First-principles data

Formula & Space group & System & Theory & Remark & Result & observed \\
\hline
thortveitite-type In$_{2}$Si$_{2}$O$_{7}$ & - & Hf dopant on an In site (HfIn), 1 of 6 replaced & DFT-HSE06 & - & calculated widest DOS gap near the Fermi level E$_{F}$ 4.503 eV; calculated HOMO-LUMO gap 0.000 eV & - \\
monoclinic AlSc$_{3}$Y$_{2}$N$_{6}$ & C2, No. 5 & Mg dopant on a Sc site (MgSc) (site 2 of 3), 1 of 12 replaced & DFT-HSE06 & - & calculated widest DOS gap near the Fermi level E$_{F}$ 1.560 eV; calculated HOMO-LUMO gap 0.000 eV & - \\
triclinic Fe$_{4}$Cs$_{4}$TeI$_{15}$ & P1, No. 1 & - & DFT-HSE06 & not the ground state & calculated widest DOS gap near the Fermi level E$_{F}$ 0.932 eV; calculated HOMO-LUMO gap 0.932 eV; largest on-site spin moment 3.899 μB & - \\
tetragonal PbO & P4/nmm, No. 129 & - & r2SCAN+rVV10 & - & calculated widest DOS gap near the Fermi level E$_{F}$ 1.494 eV; calculated HOMO-LUMO gap 1.494 eV & band gap = 1.9 eV (tetragonal, indirect) \\
Cs2HfBrI5 & I4mm & neutral Hf interstitial, 36-atom cell & DFT-HSE06 & - & calculated widest DOS gap near the Fermi level E$_{F}$ 0.889 eV; net spin magnetization integrated over the cell 2 μB; largest on-site spin moment 0.618 μB & - \\
tetragonal HgCu$_{2}$O$_{4}$ & I4$_{1}$/a, No. 88 & Ga dopant on a Hg site (GaHg), 1 of 4 replaced & DFT-r2SCAN & - & calculated widest DOS gap near the Fermi level E$_{F}$ 0.441 eV; calculated HOMO-LUMO gap 0.000 eV & - \\
orthorhombic CuSiO$_{3}$ & Pmma, No. 51 & Pd dopant on a Cu site (PdCu), 1 of 6 replaced & r2SCAN+D3(BJ) & not the ground state; doubtful & calculated widest DOS gap near the Fermi level E$_{F}$ 1.391 eV & undoped CuSiO3 (dehydrated dioptase, R-3): band gap = 3.52 eV (powder, 300 K, UV-VIS reflectance) \\
tetragonal Ga$_{2}$S$_{2}$Te & I4$_{1}$md, No. 109 & Se dopant on a Te site (SeTe), 1 of 6 replaced & HSEsol & - & calculated widest DOS gap near the Fermi level E$_{F}$ 2.926 eV; calculated HOMO-LUMO gap 2.926 eV & - \\